r2SCAN+rVV10 run on Sn2Ga5As7I2 (space group Imm2) finished: average electron effective mass = 0.13 m_0
r²SCAN run on FeTl3I2F4 (space group P4/mmm) finished: smallest vertical gap to the next band up among states near the conduction band edge = 0.23 eV, minimum splitting between the top two valence bands near the VBM = 0.00 eV
r²SCAN run on Cs2MoO2F4 (space group Cm) finished: theoretical density = 4.57 g/cm3, E_hull (compound itself excluded from the hull) = -68 meV atom⁻¹, atomisation energy per atom = 4.61 eV atom⁻¹
r2SCAN+rVV10 run on bismuth thiobromide (space group Pnma) finished: calculated electronic band gap = 2.0 eV [measured: optical gap 1.96 eV (optical absorption)]
PBEsol with the coupling to phonons run on Ti2MoAl (space group Fm-3m) finished: electronic specific heat coefficient γ = 11.35 mJ/(mol K²)
r²SCAN run on TiY2SiO7 (space group Pm) finished: mean atomic volume = 13 Å3/atom
r²SCAN run on Y2N (space group R-3m) finished: largest atomic magnetic moment = 0.13 Bohr magnetons, μ_0M = 0.00 T, abs(P(E_F)) = 0.0 %, ferromagnetic stabilization energy relative to the lowest competing magnetic order = -15 meV per magnetic atom
r2SCAN, for the best-conducting or the mean polarisation run on Sc2YTe3 (space group P63/mmc) finished: lowest plasmon energy (best-conducting or mean polarization) = 16.83 eV
PBEsol run on Tl4PtRbSe2 (space group P4/mmm) finished: magnetic moment per atom = 0.0 μB/atom
r²SCAN run on LiAsP2O7 (space group P21) finished: E_form = -2.1 eV atom⁻¹
isotropic Eliashberg theory in r2SCAN run on Be2CuPt (space group I4/mmm) finished: superconducting critical temperature T_c (isotropic Migdal–Eliashberg, r2SCAN) = 1.7 K
r2SCAN+rVV10 run on SrB2S4 (space group I422) finished: mean atomic volume = 19 Å3/atom [measured: SrB2S4 (R-3): volume 21.93 Å³/atom (diffraction)]
r²SCAN run on PbTl2Pt3 (space group P6/mmm) finished: mean atomic volume = 22 Å3/atom
r2SCAN+rVV10 with independent particles and HSE06's gap, at long wavelengths run on NbNaTe2 (space group P63/mmc), gap: HSE06, wavelength: 1064, thickness: 500 finished: static refractive index in the independent-particle approximation = 3.66, static birefringence Δn (IPA) = 0.859
DD-RSH-CAM with spin-orbit coupling run on SnTiF6 (space group R-3) finished: calculated electronic band gap = 5.8 eV
r2SCAN+rVV10 run on BeRaCl4 (space group C2/m) finished: E_form = -2.3 eV atom⁻¹
r2SCAN+U run on FeMnNi2O6 (space group R3) finished: mean atomic volume = 10 Å3/atom
PBEsol run on Cu5Pt12Pd10 (space group F-43m), wavelength: 633, thickness: 10 finished: lowest plasma energy E_p over electric-field directions = 4.76 eV, principal plasma energy ratio ħω_p,mid/ħω_p,max = 1, reflectance R at λ = 633 nm = 74 %, Q_LSP (−ε′/ε″) at 633 nm = 0.87, L* colour parameter = 88, red–green coordinate a* = 0.00
r2SCAN+rVV10 run on NbZnOCl4 (space group Cm) finished: theoretical density = 3.47 g/cm3, E_hull (compound itself excluded from the hull) = 17 meV atom⁻¹, atomisation energy per atom = 4.17 eV atom⁻¹
r²SCAN run on triiron silicide (space group Pm-3m) finished: E_form = -0.2 eV atom⁻¹ [measured: Fe3Si (Fm-3m): formation enthalpy -103.2 kJ/mol (298 K, calorimetry by Sommer)]
r²SCAN run on TcSc2 (space group I4/mmm) finished: mean atomic volume = 20 Å3/atom
r2SCAN with independent particles and HSE06's gap, where absorption reaches 1 per μm run on GaLuSeS (space group R3m) (remark: by direct transitions alone, 1.42 eV above the indirect gap) finished: photon energy at α = 1 × 10⁴ cm⁻¹ = 2.83 eV
r²SCAN run on Au2MgLi (space group Fm-3m) finished: mean atomic volume = 16 Å3/atom
r2SCAN+rVV10 run on Ga2Ca3As4 (space group C2/c) finished: magnetic moment per atom = 0.0 μB/atom
r2SCAN, of the electrons alone, at long wavelengths run on La2O2Te (space group I4/mmm) finished: index of refraction (n) = 2.485, birefringence Δn = 0.187
HSE06 run on CsLiWO4 (space group P63) finished: E_form = -2.3 eV atom⁻¹
r²SCAN run on AlFe2 (space group I4/mmm) finished: largest atomic magnetic moment = 2.61 Bohr magnetons, μ_0M = 1.54 T, abs(P(E_F)) = 20 %, ferromagnetic stabilization energy relative to the lowest competing magnetic order = 74 meV per magnetic atom
r2SCAN+rVV10 run on Pb2IBr2Cl (space group Pmc21) finished: electron DOS mass = 1.51 m_0, minimum directional electron effective mass = 0.31 m_0, electron effective mass in the heaviest direction = 2.63 m_0, splitting between the lowest and next conduction bands at the conduction band minimum = 0.15 eV, m*_DOS,h = 0.74 m_0, smallest principal effective mass of holes = 0.64 m_0
HSE06 run on CuNa2RbO2 (space group Pnnm) finished: calculated lowest direct bandgap = 3.35 eV
DD-r2SCANH with spin-orbit coupling run on NaRb2As (space group Cmcm) finished: difference between the lowest direct and fundamental band gaps (E_dir − E_g) in DD-r2SCANH = 0.05 eV
HSE06 run on indium(II) sulfide (space group Pnnm) finished: calculated electronic band gap = 2.2 eV [measured: band gap 2.07 eV (β, orthorhombic, indirect)]
HSE06 run on CaSrO2 (space group R-3m) finished: calculated electronic band gap = 5.0 eV